First-principles data

PET-OMAD-S (machine-learned potential) run on Ga3BAs4 in R3m finished: cell volume per atom = 20.3 A^3/atom
GLLB-SC run on GeF₂ in Pnma finished: CBM effective mass = 1.00 m0
MACE-MPA-0 (machine-learned potential) run on gray antimony (Sb), at 8 GPa (remark: doubtful) finished: cell volume per atom = 26.5 A^3/atom; vs expt.: Sb (R-3m) at ambient pressure: volume = 30.21 Å³/atom (299 K, diffraction)
MACE-MPA-0 (machine-learned potential) run on MgCdZn₂S₄ in P3m1 finished: cell volume per atom = 22.4 A^3/atom